Calculated properties

compound & symmetry & system & theory & remark & result & measured \\
\hline
rutile SnO$_{2}$ & P4$_{2}$/mnm & -2.4% biaxial strain in the (100) plane & HSE06 & - & mean atomic volume 11.8 Å³/atom & unstrained SnO2 (P42/mnm): volume 11.92 Å³/atom (diffraction) \\
MgAu$_{2}$Sn & P4/mmm & - & WC & doubtful & Fermi velocity averaged over the Fermi surface 11.40 10⁵ m/s & - \\
K$_{2}$AuLiS$_{2}$ & C2/m & - & WC & - & calculated band-gap energy 1.95 eV & - \\
ZrPtPdZn & F-43m & - & rSCAN & - & DOS near E$_{F}$ (about ±0.2 eV) 0.560 states/eV per atom; Fermi velocity averaged over the Fermi surface 5.355 10⁵ m/s & - \\